First-principles data

PtNiGe2, (010) film, about 11 Å thick (on the ordered crystal's own axes), with Al for the outermost Ge
functional: GGA-PBE
calculated band gap: 0.00 eV

(001) MnP-type PtGe surface, slab thickness = 6.2 Å
functional: SCAN
calculated band gap: 0.00 eV
experimental value: bulk PtGe (Pnma): band gap 0 eV (a metal, no gap)

In3PAsSb [#44]
functional: r²SCAN
calculated band gap: 0.15 eV

α-cristobalite SiO2
functional: GGA-PBEsol
calculated band gap: 5.57 eV
experimental value: SiO2 (quartz, P3121): band gap 9.0 eV (approximate)

(100) LaSi2TaO8 surface [#119], slab thickness = 6.9 Å
functional: HSE
calculated band gap: 4.73 eV

PbBr2 [Cmce]
functional: HSE
remark: doubtful: a label or description may not fit the structure that was computed
calculated band gap: 3.37 eV
experimental value: PbBr2 (Pnma): band gap 4.1 eV (8 K, two-photon excitation spectroscopy)

MgZnO2 [R-3m], (10-10) surface, 4.3 Å film
functional: PBE+D3(BJ)
calculated band gap: 0.81 eV
experimental value: Mg0.5Zn0.5O (alloy): band gap 4.5 eV (film)

(11-20) rhombohedral perovskite CsGeBr3 surface, slab thickness = 4.0 Å
functional: GGA-PBE
calculated band gap: 2.94 eV

InY3P4 [#221]
functional: HSEsol
calculated band gap: 0.00 eV

MgBe3O4 [P3m1]
functional: LDA
calculated band gap: 4.58 eV

Sr2Ba2IrRhO8 [Amm2]
functional: SCAN
calculated band gap: 0.00 eV

In2O3 [#11]
functional: r²SCAN
calculated band gap: 1.01 eV
experimental value: In2O3 (bixbyite, Ia-3): optical gap 3.71 eV

(010) MoHfO5 surface [#8], slab thickness = 5.7 Å
functional: HSE06@PBE
remark: doubtful: the cells may differ in a second way, such as a distortion that only some of them made, so their differences needn't come from the stated change
calculated band gap: 4.12 eV

cubic AlLaO3 [#221]
functional: HSE
calculated band gap: 4.90 eV
experimental value: AlLaO3 (perovskite): band gap 5.6 eV (d-state bandgap)

corundum-type Rh2O3
functional: r²SCAN
calculated band gap: 0.90 eV
experimental value: band gap 1.4 eV (I)

CuAu-ordered GaAlN2
functional: GW (G0W0 from PBE)
calculated band gap: 4.09 eV

HgCdTe2 [#8]
functional: r²SCAN
calculated band gap: 0.29 eV

zinc blende SnC
functional: HSE06@PBE
calculated band gap: 1.47 eV

MoSTe [#160], atomically thin sheet, layer count 1
functional: HSE06@PBE
calculated band gap: 1.62 eV

(10-10) PbSn2S3 surface [#164], slab thickness = 14.5 Å
functional: GGA-PBEsol
calculated band gap: 0.69 eV

1T-PtSSe, atomically thin sheet, layer count 1
functional: GGA-PBE
calculated band gap: 1.55 eV

SnSi3S4Se4, sheet
functional: HSE06@PBE
calculated band gap: 0.88 eV

Ti2HfSrBa2O9 [#65]
functional: HSEsol
calculated band gap: 3.56 eV

SnGeO4 [Cmmm]
functional: PW91
calculated band gap: 0.79 eV

PtTeSe [#156]
functional: LDA
calculated band gap: 0.00 eV

cinnabar HgTe
functional: HSE06@PBE
calculated band gap: 0.85 eV
experimental value: HgTe (F-43m): band gap 0.0 eV (300 K)

SnGe2STe2 [Cm], (010) surface, 6.3 Å film
functional: GGA-PBE
calculated band gap: 0.56 eV

LiNiO2 [I41/amd], (001) surface, 6.2 Å film
functional: GGA-PBE
calculated band gap: 0.00 eV
experimental value: bulk LiNiO2 (R-3m): band gap 0.4 eV (powder)

(001) rutile GeO2 surface, slab thickness = 4.3 Å
functional: GGA-PBEsol
calculated band gap: 0.54 eV
experimental value: bulk GeO2 (rutile, P42/mnm): band gap 4.6 eV (single crystal, spectroscopic ellipsometry)

GeSiO4 [C2221]
functional: LDA
calculated band gap: 4.68 eV

(010) ZrGeO4 surface [#65], slab thickness = 13.5 Å
functional: HSE06@PBE
calculated band gap: 3.01 eV

Li3Na3Cl4Br2 [#12]
functional: HSE06@PBE
calculated band gap: 6.11 eV